Calculations on Ge2STe [No. 8] (at 6 GPa) with DFT-PBEsol yield a cell volume per atom of 21 Å³ per atom.
With PET-OMat-S (machine-learned potential), we obtain for PdAg3Cu2Sn2 [No. 6] a cell volume per atom of 17 Å³ per atom.
With DFT-PBE, we obtain for NaAu2 [No. 227] (at 7.5 GPa) a cell volume per atom of 19 Å³ per atom. When NaAu2 (Fd-3m) at ambient pressure is measured, the volume is 20.16 Å³/atom (diffraction).
With WC, we obtain for antiperovskite Co3SnC [Pm-3m] a cell volume per atom of 11 Å³ per atom.
With DFT-PBEsol, we obtain for beta-Li3VO4 a cell volume per atom of 10 Å³ per atom. Measurements on Li3VO4 (Pmn21) find a volume of 10.65 Å³/atom (diffraction).
Calculations on WFe [No. 65] (-2.4% biaxial strain in the (001) plane) with DFT-PBEsol yield a cell volume per atom of 13 Å³ per atom.
Calculations on LiCuInS3 [No. 44] (at 6 GPa) with DFT (LDA) yield a cell volume per atom of 16 Å³ per atom.
Calculations on NiSnO3 [No. 161] with SevenNet-l3i5 (machine-learned potential) yield a cell volume per atom of 11 Å³ per atom.
Calculations on Heusler MgPd2In with DFT (r2SCAN) yield a cell volume per atom of 17 Å³ per atom.
Calculations on TaTiRe2 [No. 10] (-1% biaxial strain in the (001) plane) with DFT-PBEsol yield a cell volume per atom of 15 Å³ per atom.
With DFT (LDA), we obtain for 2H-SnS2 [P-3m1] (-0.8% biaxial strain in the (0001) plane) a cell volume per atom of 21 Å³ per atom.
With RPBE, we obtain for Al2NP [No. 156] (+1.2% biaxial strain in the (0001) plane) a cell volume per atom of 16 Å³ per atom.